First-principles data

Formula, Space group, Case, Functional, Remark, Result, experimental value
tetragonal K2LiFeH6, No. 123, -, PET-OMat-S (machine-learned potential), without LO-TO splitting, highest-frequency Γ mode without LO–TO splitting 1650 cm⁻¹, -
orthorhombic FeCoNi, No. 44, +1.5% strain applied along the [010] axis, DFT-LDA, -, "⟨vF⟩ 2.136 10⁵ m/s; max. atomic spin moment ms 2.113 μ_B; E_strain 0.444 meV per atom; σ (uniaxial, tension positive) 2.128 GPa", -
orthorhombic ZnGeN2, Pna21, -, vdW-DF-cx, -, cell volume per atom 11.6 Å³ per atom, volume = 11.40 Å³/atom (diffraction)
trigonal MgCd3Zn2O6, No. 156, -, DFT (PBE), -, cell volume per atom 14.6 Å³ per atom, -
trigonal Al6AsSb5, No. 156, -, DFT-LDA, -, density 4.221 g/cc; average nearest-neighbor distance 2.599 Å; cell length a 4.281 Å; unit-cell parameter c 20.96 Å; mean distance d_avg of the 4 nearest atoms from the Al site 2.622 Å, -
TaNbP2, P-6m2, -, PET-OMat-S (machine-learned potential), -, cell volume per atom 16.1 Å³ per atom, -
orthorhombic ordered Ta0.5Nb0.5W, No. 47, -, DFT-LDA, -, enthalpy of formation -0.07 eV atom⁻¹, -
ZrTiS3Se, P3m1, -1% uniaxial strain along [11-20], r2SCAN+D3(BJ), -, cell volume per atom 21.4 Å³ per atom, -
tetragonal MgGeO2, No. 99, -, DFT (PBE), -, harmonic average of the effective mass of holes over crystal directions 1.570 m₀, -
monoclinic FeCo3Ge2O8, No. 12, -, PBE+U, -, "calculated Eg sampled on the k-grid (possibly larger than the full-zone gap, set to 0 when less than 0.1 eV) 1.44 eV", -
orthorhombic gold(I) sulfate (Au2SO4), No. 70, -, DFT-LDA, doubtful, harmonic average of the effective mass of holes over crystal directions 1.208 m₀, -
GaSbSe2Te, -, "atomically thin sheet, both in-plane lattice constants changed by +4.5%", DFT-LDA, doubtful: the gap is so narrow that the bands may be crossed or inverted, calculated Eg^dir 0.719 eV, -
trigonal InAl2BAs4, No. 156, -, PET-OMat-S (machine-learned potential), -, enthalpy of formation -0.09 eV atom⁻¹, -
cubic disodium oxide (Na2O), No. 225, -, r2SCAN+D3(BJ), -, cell volume per atom 13.5 Å³ per atom, volume = 14.25 Å³/atom (diffraction)
Ga4Se3S, P3m1, -, PBE+D3(BJ), -, cell volume per atom 23.8 Å³ per atom, -
gray selenium (Se), -, -, PBE+D3(BJ), -, total energy with respect to the C2/m structure -97.98 meV per atom, -
tetragonal ordered SrHf0.5Ti0.5O3, No. 87, -, DFT (PBEsol), doubtful, harmonic average of the effective mass of holes over crystal directions 1.877 m₀, -
cubic FeCoMn4O8, No. 216, -, PBE+U, -, cell volume per atom 11.3 Å³ per atom, -
trigonal Co7Fe3, No. 156, -, DFT (PBE), -, magnetic moment 1.84 Bohr magnetons per atom, -
monoclinic NbVO5, No. 8, (001) in-plane biaxial strain of -2.4%, RPBE, doubtful, harmonic average of the effective mass of holes over crystal directions 2.216 m₀, -
orthorhombic CoNiPAs, No. 25, -, r2SCAN meta-GGA, -, enthalpy of formation -0.32 eV atom⁻¹, -
Ag, R-3m, at 8 GPa, EAM (force field), -, cell volume per atom 16.0 Å³ per atom, Ag (Fm-3m) at ambient pressure: volume = 16.87 Å³/atom (diffraction)
tetragonal SnWSe5, No. 107, -, PET-OMAD-S (machine-learned potential), -, cell volume per atom 45.1 Å³ per atom, -
rhombohedral Sb2STe2, No. 160, (0001) in-plane biaxial strain of +0.75%, HSE06@PBE, -, calculated Eg^dir 0.577 eV, -